| formula | space group | system | experiment | functional | remark | theoretical band gap [eV] |
|---|---|---|---|---|---|---|
| tetragonal indium selenide (In8Se) | No. 139 | (1 0 0)-oriented surface, 11.3 Å film | - | r²SCAN | - | 0.00 |
| tetragonal ordered ZnSn0.5Si0.5As2(1 0 0) surface | No. 121 | 5.7 Å film | - | GGA-PBEsol | - | 0.35 |
| rhombohedral magnesium hafnium carbide (MgHf2C) | No. 160 | (11-20)-oriented surface, 8.1 Å film | - | HSE | - | 0.00 |
| tetragonal cesium vanadium nitride (CsVN2) | No. 141 | - | - | r²SCAN | - | 0.76 |
| cubic W-Pd compound WPd12(0 0 1) surface | No. 204 | 7.3 Å film | - | HSEsol | - | 0.00 |
| Mn2Fe3Al4 | P-3m1 | (10-10) surface, 7.1 Å film | - | HISS | - | 0.00 |
| monoclinic vanadium selenide (V3Se4) | No. 12 | - | - | PBEsol+DMFT | - | 0.00 |
| VRh2 | Pnma | - | - | HSE | - | 0.00 |
| TaRu5Si4 | P4/mmm | (110) surface, 6.2 Å film | - | GGA-PBEsol | - | 0.00 |
| tetragonal silver thallium indium sulfide (Ag2TlInS4) | No. 82 | - | - | GGA-PBEsol | - | 0.00 |
| trigonal strontium gallium silicide (SrGa2Si2) | No. 164 | (11-20)-oriented surface, 4.2 Å film | - | DFT-LDA | - | 0.39 |
| Ba4Pt8AsP3 | C222 | - | - | OFR2 | - | 0.00 |
| monoclinic S1 Sb1 Sc4 Se1 Te1 | No. 10 | - | - | HSE | - | 0.00 |
| TiV2Mo | F-43m | - | - | HSE | - | 0.00 |
| tetragonal Ca-Y-Zn compound Ca2YZn3(1 1 0) surface | No. 123 | 7.6 Å film | - | HSE | - | 0.00 |
| tetragonal Cl1 F1 Rb1(1 1 0) surface | No. 139 | 8.4 Å film | - | HSE | - | 4.98 |
| monoclinic Mn-Cu-Zn compound MnCu2Zn6(0 1 0) surface | No. 12 | 3.8 Å film | - | HSE | not the ground state | 0.00 |
| orthorhombic S4 Sn1 Te1 | No. 31 | two-dimensional crystal, 2 layers | - | r2SCAN+D3(BJ) | - | 0.97 |
| Hf1 S2 Se2 Ta1 | - | two-dimensional crystal | - | GGA-PBEsol | - | 0.00 |
| tetragonal magnesium telluride (MgTe) | No. 136 | (1 0 0)-oriented surface, 7.8 Å film | bulk MgTe (phase not stated): band gap = 3.5 eV (approximate value) | HSEsol | - | 3.49 |
| orthorhombic ruthenium boride (RuB2) | No. 59 | (1 0 0)-oriented surface, 5.7 Å film | bulk RuB2 (orthorhombic layered, puckered boron honeycomb, Pmmn): band gap = 0 eV (metallic, no gap) | GGA-PBEsol | - | 0.00 |
| tetragonal Rh-Cu compound Rh8Cu(1 1 0) surface | No. 139 | 11.3 Å film | - | optB86b-vdW | - | 0.00 |
| monoclinic rubidium telluride (Rb2Te5) | No. 12 | (1 1 0)-oriented surface, 6.7 Å film | - | GW (G0W0@r2SCAN) | - | 2.56 |
| tetragonal Ca-Mg-Au compound CaMg4Au2(0 0 1) surface | No. 136 | 6.7 Å film | - | v2-sregTM | - | 0.00 |
| yttrium iridium phosphide (YIr2P2) | - | film, in (100) orientation,, about 8 Å thick (on the ordered crystal's own axes), with Co for the outermost Ir | - | HSE | - | 0.00 |
| ScAuAg | I4mm | (110) surface, 5.0 Å film | - | GGA-PBEsol | - | 0.00 |
| monoclinic hafnium molybdenum zirconium nitride (HfMoZr4N6) | No. 6 | - | - | WC | - | 0.00 |
| monoclinic Ni2 S2 Se1 Sn1 | No. 12 | - | - | HSE12s | - | 0.00 |
| cubic rhodium zinc germanide (Rh2ZnGe) | No. 225 | (1 1 0)-oriented surface, 6.3 Å film | - | HSE12s | - | 0.00 |
| tetragonal Cl2 Cs2 F4 Pt1(1 0 0) surface | No. 139 | 10.4 Å film | - | HSE12 | - | 4.16 |
| monoclinic yttrium selenide (Y2Se3) | No. 15 | (0 1 0)-oriented surface, 12.0 Å film | - | WC | - | 1.89 |
| tetragonal ordered Sn0.5Ge0.5Se2(1 0 1) surface | No. 112 | 5.0 Å film | - | HSE | - | 2.54 |